Computed values

Compound, Symmetry, measured, Method, Result
Ca3Sb2Te2S4, #166, -, r2SCAN+rVV10, linear pressure coefficient of E_g -68.7 meV/GPa; computed ∂E_g/∂(ln V) 2.69 eV; computed slope of the minimum direct gap vs. ln(V/V_0) 2.69 eV; bulk modulus of elasticity 39.1 GPa
C13H19ClO3, #2, -, r2SCAN + SOC, magnitude of the valence-band spin splitting 0.00 meV; k-linear spin-splitting coefficient of the valence band 0.00 eV Å; conduction-band spin splitting 0.00 meV; k-linear conduction-band spin-splitting coefficient 0.00 eV Å
K6BaI8, Fm-3m, -, r2SCAN shifted to the HSE06 gap + SOC, "E_onset (direct absorption, α = 10/μm) 5.25 eV; direct absorption coefficient at 589 nm 0.00 per μm; theoretical maximum power conversion efficiency of a 0.5 μm thick solar cell from direct absorption 0.0 %"
PbO, #31, -, r2SCAN+rVV10, electron effective mass 0.33 mₑ
CsPmIn2Br6, #146, -, r2SCAN+rVV10, hole eff. mass (ab plane) 2.0 mₑ; hole effective mass along c 5.3 mₑ
fcc Y, -, Y (P63/mmc): volume = 33.18 Å³/atom (diffraction), r2SCAN, cell volume per atom 33.2 Å³ per atom
KScGeTe3, #11, -, r2SCAN+rVV10 shifted to the HSE06 gap, "RI (long-wavelength limit) 3.12; electronic dielectric constant 9.74; index of refraction at 589 nm 3.46; Δn(λ → ∞) 0.768; birefringence at 589 nm 0.556; E_onset (direct absorption, α = 1/μm) 1.37 eV"
DyPd2Sn, Fm-3m, -, r2SCAN, volume-specific absorption cross-section σ_abs/V of a small sphere in H₂O (400–700 nm) 24 μm²/μm³; volume-specific absorption cross-section σ_abs/V of a small sphere in H₂O (700–1350 nm) 5.9 μm²/μm³
Sc3Ni2CuZn3, #189, -, r2SCAN, elastic stiffness constant C11 152 GPa; elastic stiffness constant C12 78.5 GPa; elastic stiffness constant C13 99.7 GPa; elastic stiffness constant C33 115 GPa; elastic stiffness constant C44 49.3 GPa
Rb3Ba2NpSe6, #12, -, HSE06, computed minimum direct energy gap 1.17 eV
ScTi2P, #63, -, r2SCAN, local magnetic moment on Sc 0.14 μB; local magnetic moment on Ti 0.42 μB
CsPb3Cl7, #12, -, r2SCAN+rVV10, occupation n_5p per Cs atom 6.0; occupied Cs 5p band center relative to the valence band maximum -6.48 eV; occupation n_6s per Pb atom 2.0; occupied Pb 6s band center relative to the valence band maximum -5.92 eV; occupation n_6p per Pb atom 1.2; occupation n_3p per Cl atom 5.5
Y6CuAu5, #65, -, r2SCAN, reflectance dip wavelength 430 nm; reflectivity at the dip wavelength 30 %
MnFePt2, Cmmm, -, r2SCAN, "occupation n_3d per Mn atom 5.5; manganese 3d band centre (filled states only, Fermi level at zero) -3.07 eV; occupation n_3d per Fe atom 6.5; iron 3d band centre (filled states only, Fermi level at zero) -3.80 eV; occupation n_5d per Pt atom 9.1; platinum 5d band centre (filled states only, Fermi level at zero) -3.84 eV"
ZrSeS, #156, -, r2SCAN+rVV10 shifted to the HSE06 gap, "RI (long-wavelength limit) 3.06; electronic dielectric constant 9.37; index of refraction at 589 nm 4.25; Δn(λ → ∞) 0.508; birefringence at 589 nm 1.315; E_onset (direct absorption, α = 1/μm) 2.05 eV"
SrZn(AsO4)(OH), #19, -, r2SCAN, V_zz at the Sr nucleus -5.04 ×10²¹ V/m²; electric field gradient asymmetry η at the strontium nucleus 0.32; magnitude of the Sr quadrupole coupling constant 37.1 MHz; frequency of the uppermost Sr NQR line 6.14 MHz; V_zz at the Zn nucleus -9.80 ×10²¹ V/m²; electric field gradient asymmetry η at the zinc nucleus 0.29